DFT results

Task: estimate the r2SCAN+rVV10 result for Ge3SiC6 in R3m.
Answer: atomic volume 11 Å³/atom

Q: What does GGA-PBEsol give for In3AlNP3 in Amm2?
A: The atomic volume is 21 Å³/atom.

Experiment gives VPO5 (Pnma) a volume of 11.87 Å³/atom (diffraction).
Q: What does BEEF-vdW give for vanadyl phosphate in P4/nmm, tetragonal (initial space group P4/nmm)?
A: The atomic volume is 13 Å³/atom.

Q: What does PET-OMAD-S (machine-learned potential) give for Y3Pd2Mg4 in C2/m, monoclinic?
A: The atomic volume is 23 Å³/atom.

Measurements on TaIrSi (Pnma) find a volume of 14.64 Å³/atom (diffraction).
Task: estimate the PET-MAD-S 1.6 (machine-learned potential) result for TaIrSi in Pnma, orthorhombic.
Answer: atomic volume 15 Å³/atom

Task: estimate the GGA-PBEsol result for LaIr2Ga2 in P4/nmm, tetragonal.
Answer: atomic volume 19 Å³/atom

Task: estimate the r²SCAN result for ordered In0.4Ga0.6P in Imm2, orthorhombic (biaxially strained by -0.8% in the (100) plane).
Answer: atomic volume 22 Å³/atom

Q: What does GGA-PBEsol give for CsRbCaH4 in Cmcm?
A: The atomic volume is 21 Å³/atom.

Task: estimate the MACE-MPA-0 (machine-learned potential) result for nickel germanate in Fd-3m, cubic.
Answer: atomic volume 10 Å³/atom

Task: estimate the r²SCAN result for Ag2Sb2MnSe6 in C2/m, monoclinic.
Answer: atomic volume 24 Å³/atom

Q: What does GGA-PBEsol give for CaPt2GaPb in P4/nmm, tetragonal (biaxially strained by -1.6% in the (001) plane)?
A: The atomic volume is 20 Å³/atom.

Task: estimate the SevenNet-0 (machine-learned potential) result for Cu3Pd3In2SnSb in Pm, monoclinic (biaxially strained by +1% in the (001) plane).
Answer: atomic volume 18 Å³/atom